DFT results

Within DFT-LDA, Se₃Cl₂ in P2₁/c, No. 14 is found to have a theoretical smallest valence-to-conduction band gap at the same k-point of 1.535 eV.
ordered CuIn₀.₅Ga₀.₅O₂ in P2/m, No. 10 (uniaxial [100] strain of -3%, laterally clamped) was studied in DFT-LDA (remark: doubtful), where its hole effective mass (harmonic mean over directions) equals 1.024 m0.
Within GGA-PBE, TaNb₂Fe₃Si₃ (tantalum niobium iron silicide) in Ima2, No. 46 is found to have a cell volume per atom of 13.7 A^3/atom.
In experiments on unstrained CrBr3 (rhombohedral BiI3 type, R-3), the ordered moment is 2.83 μB (for Cr, polarized neutron diffraction). Within rev-vdW-DF2, rhombohedral chromium(III) bromide ([1-100] axis strained uniaxially by -0.5%) is found to have a largest on-site spin moment of 2.903 Bohr magnetons, an E(ε) − E(0) of 0.132 meV/atom and a σ_uniaxial (tensile > 0) of -0.274 GPa.
Within r2SCAN meta-GGA, Cu₃Ni intermetallic in I4/mmm, No. 139 ([100] axis strained uniaxially by -2%) is found to have a cell volume per atom of 11.1 A^3/atom.
CaZn3O4 in Amm2 was studied in GGA-PBE (remark: doubtful), where its relative permittivity ε_r (electronic contribution, averaged over directions) equals 4.345 and its long-wavelength index of refraction (isotropic average) equals 2.084.
Rb₅AgTe₃ (rubidium silver telluride) in P-62m, No. 189 (P = 4 GPa) was studied in DFT-LDA, where its cell volume per atom equals 34.1 A^3/atom.
Within rigid-ion Morse (force field), Sc₂Ti₂O₇ (scandium titanium oxide) in C2/m, No. 12 is found to have a cell volume per atom of 13.2 A^3/atom.
Within EAM (force field), CoNi₂Cu intermetallic in C2/m, No. 12 (remark: without LO-TO splitting) is found to have a maximum zone-center phonon frequency (no LO-TO splitting) of 313 cm⁻¹.
Measurements on HfSi (Pnma) find a volume of 16.97 Å³/atom (diffraction). FeB-type hafnium monosilicide was studied in PET-OMat-S (machine-learned potential), where its cell volume per atom equals 17.2 A^3/atom.
Within LAK, ordered MgS₀.₈Se₀.₂ in I-4m2, No. 119 is found to have a cell volume per atom of 23.4 A^3/atom.
Within GGA-PBEsol, ordered Si₀.₁Ge₀.₉ in Imm2, No. 44 (-1% equibiaxial strain in (100)) is found to have a lattice constant a of 4.030 Å, a lattice parameter b of 19.81 Å, a c-axis length of 5.592 Å, a crystal density of 5.072 g/cm3, an average distance from each atom to its closest neighbor of 2.424 Å and a minimum distance from Si to its nearest neighbors of 2.392 Å.
Within GGA-PBE, Nb2VNi9 in P63mc is found to have a magnetic moment per atom of 0.24 μB per atom.
ScInAlN₃ (scandium indium aluminum nitride) in Imm2, No. 44 ([001] axis strained uniaxially by -1.5%) was studied in GGA-PBE, where its cell volume per atom equals 11.0 A^3/atom.
Within GGA-PBE, Ti₂Nb₃Mo₃ intermetallic in Pmm2, No. 25 is found to have a DOS near E_F (about ±0.2 eV) of 1.273 states/eV per atom.
Within GGA-PBE, α-cesium tin triiodide in Pm-3m, No. 221 (uniaxial [001] strain of +1.6%, laterally clamped) is found to have a theoretical smallest valence-to-conduction band gap at the same k-point of 0.531 eV.
Within GGA-PBE, Sc₂TiBiO₆ (scandium titanium bismuth oxide) in R3, No. 146 is found to have a magnetic moment per atom of 0.10 μB per atom.
In the lab, AlGaO3 (alloy, R-3c) shows a band gap of 6.45 eV (film, XPS energy-loss onset). AlGaO₃ (aluminum gallium oxide) in R3c, No. 161 (+3.6% equibiaxial strain in (0001)) was studied in GW (G₀W₀@PBEsol), where its theoretical E_g equals 5.55 eV.
Within DFT-LDA, TaVCSi in R3m is found to have a ΔH_f of -0.47 eV atom⁻¹.
Within MEAM (force field), Ni₂Cu₃ intermetallic in I4/mmm, No. 139 ([110] axis strained uniaxially by +3%) is found to have an E(ε) − E(0) of 3.310 meV/atom and a σ_uniaxial (tensile > 0) of 3.192 GPa.
ordered In₀.₇₅Ga₀.₂₅Te₀.₅Se₀.₅ in F222, No. 22 was studied in r2SCAN meta-GGA (remark: doubtful: the gap is so narrow that the bands may be inverted), where its hole effective mass (harmonic mean over directions) equals 0.350 m0.
PbAl₂HfO₆ (lead aluminum hafnium oxide) in I-42m, No. 121 was studied in GGA-PBEsol (remark: doubtful), where its ⟨d⟩ from the Hf site to its 4 NNs equals 2.110 Å.
Ti₅HfC₃N₃ in Cm, No. 8 was studied in GFN1-xTB (tight binding), where its compression modulus equals 229 GPa.
Within MACE-MPA-0 (machine-learned potential), ordered Cd₀.₅Zn₀.₅SnO₃ in R3, No. 146 is found to have a ΔH_f of -1.62 eV atom⁻¹.
As measured, unstrained CdPSe3 (rhombohedral, R-3) has a band gap of 2.28 eV. Within r²SCAN+D3(BJ), CdPSe₃ in R-3, No. 148 (-1% equibiaxial strain in (0001)) is found to have a theoretical E_g of 1.77 eV.
RhPt₃Al₆ intermetallic in P3m1, No. 156 was studied in GGA-PBEsol, where its ΔH_f equals -0.96 eV atom⁻¹.
Within HSE06 hybrid DFT, PbBaZr₂O₆ (lead barium zirconium oxide) in P4/mmm, No. 123 (uniaxial [100] strain of +2%, laterally clamped) is found to have a theoretical smallest valence-to-conduction band gap at the same k-point of 4.686 eV.
Sr₃CdIrO₆ (strontium cadmium iridium oxide) in R-3c, No. 167 (+1.6% biaxial strain parallel to (0001), zero out-of-plane strain) was studied in DFT-LDA, where its largest on-site spin moment equals 0.344 Bohr magnetons and its average in-plane stress (σ_xx + σ_yy)/2 (tensile > 0) equals 4.182 GPa.
Within DFT-LDA, Mg₃Y₂As₄ (magnesium yttrium arsenide) in P-43m, No. 215 (+0.75% equibiaxial strain in (001)) is found to have a conduction-band effective mass of 0.40 m0.
WSTe in P6₃mc, No. 186 was studied in DFT-LDA, where its ΔH_f equals -0.54 eV atom⁻¹.
ordered Ge₀.₇₅Si₀.₂₅ in P-3m1, No. 164 (+2% equibiaxial strain in (11-20)) was studied in GFN1-xTB (tight binding), where its softest optical mode frequency at q = 0 (negative if unstable) equals 44.52 cm⁻¹.
Within GGA-PBEsol, ordered PbSi₁.₅Ge₂.₅ in I-4m2, No. 119 is found to have a crystal density of 5.757 g/cm3, an average distance from each atom to its closest neighbor of 2.484 Å, a lattice constant a of 4.099 Å, a c-axis length of 29.59 Å and a ⟨d⟩ from the Pb site to its 4 NNs of 2.671 Å.